Computed values

Calculations on MgAg<sub>2</sub>MnO<sub>4</sub> (space group P2/m, monoclinic) (biaxially strained by -2.25% in the (001) plane, cell otherwise fixed) with r²SCAN yield a largest atomic spin magnetic moment of 2.632 Bohr magnetons, a strain energy of 11.95 meV per atom and an average in-plane stress (σ<sub>xx</sub> + σ<sub>yy</sub>)/2 (tensile > 0) of -7.617 GPa. With HSE, we obtain for MoZrVS<sub>6</sub> (space group P3m1, trigonal) a largest atomic spin magnetic moment of 1.236 Bohr magnetons. With r²SCAN, we obtain for CuFe<sub>2</sub>IO<sub>6</sub> (space group R3, rhombohedral) (remark: not the ground state) a largest atomic spin magnetic moment of 3.995 Bohr magnetons. With HSEsol, we obtain for TlUF<sub>6</sub> (space group R-3, rhombohedral) a largest atomic spin magnetic moment of 1.073 Bohr magnetons. Calculations on Co<sub>2</sub>NiO<sub>3</sub> (space group P-3m1, trigonal) with HSE (remark: not the ground state) yield a largest atomic spin magnetic moment of 2.716 Bohr magnetons. Calculations on eriochalcite (H<sub>4</sub>CuO<sub>2</sub>Cl<sub>2</sub>) with r²SCAN+D3(BJ) yield a largest atomic spin magnetic moment of 0.659 Bohr magnetons. Calculations on MgBeMn<sub>2</sub>Te<sub>4</sub> (space group Cm, monoclinic) (uniaxial [010] strain of +1.5%) with GGA-PBEsol yield a largest atomic spin magnetic moment of 4.122 Bohr magnetons, a strain energy of 0.768 meV per atom and a longitudinal stress in uniaxial tension (+) or compression (−) of 0.575 GPa. With HSE, we obtain for CsTmS<sub>2</sub> (space group P6<sub>3</sub>/mmc, hexagonal) a largest atomic spin magnetic moment of 1.988 Bohr magnetons. With HSE, we obtain for CrWN2 (space group R3m) (spins up-up-down) a largest atomic spin magnetic moment of 3.253 Bohr magnetons. With HSE, we obtain for MgV<sub>5</sub>O<sub>12</sub> (space group C2, monoclinic) (uniaxial [100] strain of +1%) a largest atomic spin magnetic moment of 2.177 Bohr magnetons, a strain energy of 0.333 meV per atom and a longitudinal stress in uniaxial tension (+) or compression (−) of 0.778 GPa. Calculations on CsVAs<sub>2</sub>O<sub>7</sub> (space group C2, monoclinic) with PBEsol+SOC yield a largest atomic spin magnetic moment of 1.803 Bohr magnetons and a highest atom-resolved orbital moment m<sub>L</sub> in absolute value of 0.066 Bohr magnetons. With PBEsol+U+D3(BJ), we obtain for Ag<sub>2</sub>CuF<sub>4</sub> (space group Cmce, orthorhombic) (-0.5% (001) biaxial strain) a largest atomic spin magnetic moment of 0.723 Bohr magnetons. Calculations on CrZn (space group P4/nmm, tetragonal) (parallel spins) with LDA yield a largest atomic spin magnetic moment of 0.000 Bohr magnetons. With r²SCAN, we obtain for TlPVO<sub>4</sub> (space group C2/c, monoclinic) a largest atomic spin magnetic moment of 2.620 Bohr magnetons. Calculations on NaMoIn2F6 (space group P4/mmm) (P4/mmm order with 67% unlike pairs) with GGA-PBEsol yield a largest atomic spin magnetic moment of 2.412 Bohr magnetons and a ΔE relative to the Fm-3m configuration of 65.35 meV per atom. With r²SCAN, we obtain for A-Dy<sub>2</sub>O<sub>3</sub> (at the lattice parameters of Pm<sub>2</sub>O<sub>3</sub>) a largest atomic spin magnetic moment of 4.829 Bohr magnetons. With HSE, we obtain for Mo2VSe2Te4 (space group P3m1) (+1% biaxial strain in the (0001) plane) a largest atomic spin magnetic moment of 1.427 Bohr magnetons. With GAM, we obtain for Cu<sub>2</sub>FeAlO<sub>4</sub> (space group P-3m1, trigonal) a largest atomic spin magnetic moment of 3.999 Bohr magnetons. Calculations on Rb<sub>2</sub>MnF<sub>5</sub> (space group P4/mmm, tetragonal) with HSE yield a largest atomic spin magnetic moment of 3.766 Bohr magnetons. Experimentally, it has an ordered moment of 3.3 μB (for Mn, neutron powder diffraction). Calculations on Ca<sub>2</sub>YFe<sub>3</sub>O<sub>8</sub> (space group P4/mmm, tetragonal) with HSE yield a largest atomic spin magnetic moment of 4.270 Bohr magnetons. Calculations on RbCrVCl<sub>6</sub> (space group P-31c, trigonal) with TASK yield a largest atomic spin magnetic moment of 3.344 Bohr magnetons. Calculations on CuMn<sub>2</sub>IO<sub>6</sub> (space group R3, rhombohedral) with HISS yield a largest atomic spin magnetic moment of 4.203 Bohr magnetons. With r²SCAN, we obtain for MgMnO<sub>3</sub> (space group Cmcm, orthorhombic) (at the lattice parameters of MgVO<sub>3</sub>) a largest atomic spin magnetic moment of 2.617 Bohr magnetons. In the lab, unstrained MgMnO3 (R-3) shows an ordered moment of 2.527 μB (for Mn, 3 K, powder neutron diffraction). With DD-r²SCANH, we obtain for Rb<sub>5</sub>RhTeO<sub>2</sub> (space group P4/mmm, tetragonal) a largest atomic spin magnetic moment of 1.517 Bohr magnetons. Calculations on HgMn6Se7 (space group I-4m2) with MS1 yield a largest atomic spin magnetic moment of 4.514 Bohr magnetons. Calculations on Cr<sub>2</sub>O<sub>3</sub> (space group Immm, orthorhombic) (parallel spins) with PBEsol+U yield a largest atomic spin magnetic moment of 2.489 Bohr magnetons. Experimentally, Cr2O3 (corundum, R-3c) has an ordered moment of 2.8 μB (for Cr, neutron diffraction). With HSE, we obtain for TaRu<sub>2</sub>CrN<sub>4</sub> (space group R3m, rhombohedral) a largest atomic spin magnetic moment of 2.860 Bohr magnetons. With r²SCAN+rVV10, we obtain for ilmenite-type MnGeO3 (space group R-3) (-1% biaxial strain in the (0001) plane) a largest atomic spin magnetic moment of 4.497 Bohr magnetons. As measured, MnGeO3 (R-3) has an ordered moment of 4.6 μB (for Mn, at 4.2 K, by neutron diffraction, on a powder). Calculations on NaSr<sub>2</sub>Fe<sub>2</sub>N<sub>3</sub> (space group C2/c, monoclinic) (uniaxial [100] strain of -1.5%) with GGA-PBEsol yield a largest atomic spin magnetic moment of 1.870 Bohr magnetons, a strain energy of 0.638 meV per atom and a longitudinal stress in uniaxial tension (+) or compression (−) of -0.832 GPa. With r²SCAN, we obtain for Cs<sub>4</sub>IrS<sub>4</sub> (space group C2/m, monoclinic) (uniaxial [100] strain of +3%) (remark: not the ground state) a largest atomic spin magnetic moment of 1.382 Bohr magnetons, a strain energy of 1.418 meV per atom and a longitudinal stress in uniaxial tension (+) or compression (−) of 0.419 GPa. With HSE06+D3(BJ), we obtain for VHfNbS<sub>6</sub> (space group R3, rhombohedral) a largest atomic spin magnetic moment of 1.754 Bohr magnetons. Calculations on Cs<sub>2</sub>MoBr<sub>5</sub>I (space group I4mm, tetragonal) (at the lattice parameters of Rb<sub>2</sub>MoBr<sub>5</sub>I) with HSE yield a largest atomic spin magnetic moment of 1.750 Bohr magnetons.